Compound & Symmetry & System & Theory & Remark & Result \\
\hline
K$_2$Zn$_{13}$Te$_{14}$ & No. 115 & - & r2SCAN+rVV10 & - & density 5.41 g cm⁻³; decomposition energy ΔE$_d$ (compound minus competing phases) 27 meV atom⁻¹; cohesive energy of the solid 2.62 eV atom⁻¹ \\
Y$_2$Zn$_{16}$Al & No. 160 & - & r2SCAN & - & mean formation energy of a set of vacancies 0.65 eV \\
Li$_6$SrCa$_3$P$_2$N$_8$ & No. 164 & - & PBEsol ΔSCF, scaled to measurement & in a strongly distorted host & predicted lowest Ce³⁺ 4f → 5d excitation energy 1.41 eV \\
Hf$_7$C$_5$Bi$_4$ & No. 164 & - & r2SCAN & - & mean atomic volume 18.7 Å³ per atom \\
Na$_2$LiBa$_4$AgTe$_4$F$_4$ & No. 115 & (001) surface plane & r2SCAN+rVV10 & - & ionization potential (IP) 3.78 eV \\
HoRh$_2$P$_2$ & No. 139 & temperature: 1600 & PET-OMat, by classical dynamics & - & average coefficient of linear thermal expansion between 300 K and 1600 K from MD simulations using a universal machine-learning potential 17.6 10⁻⁶/K \\
Ba$_7$Ir$_2$O$_{13}$ & No. 1 & - & r2SCAN & - & mean atomic volume 18.3 Å³ per atom \\
Ba$_5$SrIn$_4$O$_{12}$ & No. 65 & - & HSE06 & - & calculated SOC-corrected band gap 2.19 eV; density 6.36 g cm⁻³; decomposition energy ΔE$_d$ (compound minus competing phases) 4 meV atom⁻¹ \\
NaSr$_4$SnSe$_2$S$_2$ & No. 59 & - & HSE06 & - & calculated band gap 1.04 eV \\
Ni4Mn3ScTi8O24 & R3 & - & r2SCAN & - & formation energy per atom -2.73 eV atom⁻¹ \\
Rb4NaCuO3 & Immm & (100) surface & HSE06, as a correction to r2SCAN+rVV10 & the crystal distorts in a learned potential & ionization energy (HSE06) 1.93 eV; EA (HSE06, most stable surface) -0.55 eV \\
NaZn3AlS5 & P212121 & - & r2SCAN+rVV10 & - & density 3.45 g cm⁻³; decomposition energy ΔE$_d$ (compound minus competing phases) 48 meV atom⁻¹; cohesive energy of the solid 3.63 eV atom⁻¹ \\